Computed values

| compound | space group | case | method | remark | result | experiment |
|---|---|---|---|---|---|---|
| HfTi₃N₄ | P4/mmm, #123 | +3% (100) biaxial strain | GFN1-xTB (tight binding) | - | strain energy 22.08 meV/atom; mean in-plane normal stress in the tension-positive convention 11.03 GPa | - |
| TiNbC | P3m1 | -0.5% biaxial strain in the (0001) plane | PBE | - | density of states N(E) averaged over approximately E_F ± 0.2 eV 1.000 states/eV per atom; Fermi velocity averaged over the Fermi surface 2.525 10⁵ m/s; strain energy 0.899 meV/atom; mean in-plane normal stress in the tension-positive convention -2.165 GPa | - |
| perovskite HgTiO₃ | R-3c, #167 | [1-100] axis strained uniaxially by -1% | PBEsol | - | harmonic average of the effective mass of holes over crystal directions 3.457 m₀; strain energy 0.862 meV/atom; stress along the uniaxial loading direction (positive for tension) -2.292 GPa | - |
| SnS₂ | I4/m, #87 | [001] axis strained uniaxially by +1.5% | GLLB-SC | - | m_e* 0.20 m₀ | - |
| Mg2HgSn2S5 | I4/mmm | on the lattice of Mg2PbSn2S5 | SCAN | - | density of states N(E) averaged over approximately E_F ± 0.2 eV 0.191 states/eV per atom | - |
| NbOsCo₃Cu₃ | P-4m2, #115 | - | PBE | - | magnetization M 0.41 μ_B/atom | - |
| H4MgCdO4 | - | sheet, +1% biaxial strain in its plane | HSE06@PBE | - | computed E_g (direct) 4.307 eV | - |
| κ-Al₂O₃ | - | - | CHGNet 0.3.0 (machine-learned potential) | - | mean atomic volume 9.3 A^3/atom | volume 8.97 Å³/atom (diffraction) |
| ScInGa₂O₆ | R3, #146 | [1-100] axis strained uniaxially by +2% | LDA | - | computed band gap E_g 2.59 eV | - |
| NbMo₃C₂N₂ | P3m1, #156 | - | MACE-MPA-0 (machine-learned potential) | - | lowest zone-center optical phonon frequency (negative if imaginary) 75.60 cm^-1 | - |
| wurtzite MgTe | - | -1% (0001) biaxial strain | PBE | - | mean atomic volume 34.1 A^3/atom | unstrained MgTe (P63mc): volume 33.00 Å³/atom (diffraction) |
| GeSi₄C₅ | I-4m2, #119 | [110] axis strained uniaxially by +1.2% | LDA | doubtful | harmonic average of the effective mass of holes over crystal directions 0.484 m₀ | - |
| MgCoO₂ | R-3m, #166 | - | vdW-DF2 | - | D(E_F) 0.724 states/eV per atom; Fermi velocity averaged over the Fermi surface 1.188 10⁵ m/s; spin polarization near E_F -100 %; maximum atom-resolved spin moment 2.568 μ_B | - |
| In₂Te₃ | I4₁/amd, #141 | - | PBE+D3(BJ) | - | mean atomic volume 29.4 A^3/atom | In2Te3 (F-43m): volume 35.18 Å³/atom (diffraction) |
| W2SSe3 | - | sheet | GLLB-SC | - | computed E_g (direct) 2.131 eV | - |
| FeCo2Pt | Fm-3m | - | PET-OMat-S (machine-learned potential) | - | lowest zone-center optical phonon frequency (negative if imaginary) 159.6 cm^-1 | - |